First-principles data

At the r²SCAN+U, Reuss's bound at 300 K level, delafossite CuFeO2 (No. 166) shows a Reuss bulk modulus at 300 K by r2SCAN+U of 144.4 GPa. When it is measured, the bulk modulus is 156 GPa (3-layer polytype, powder, high-pressure XRD to 10 GPa).

According to r²SCAN+U+rVV10, Reuss's bound at 300 K, spinel Ni2GeO4 has a Reuss bulk modulus at 300 K by r2SCAN+U of 205.6 GPa. As measured, it has a bulk modulus of 203 GPa.

At the r²SCAN+U, Reuss's bound at 300 K level, ilmenite-type MnSnO3 (R-3) shows a Reuss bulk modulus at 300 K by r2SCAN+U of 148.8 GPa. Experiment gives MnSnO3 (perovskite structure, Pnma) a bulk modulus of 196 GPa (powder, isothermal, zero-pressure value from 7-20 GPa data, derivative assumed 4, static compression).

According to r²SCAN+U, Reuss's bound at 300 K, A-site-ordered perovskite LaMn3Cr4O12 has a Reuss bulk modulus at 300 K by r2SCAN+U of 210.3 GPa.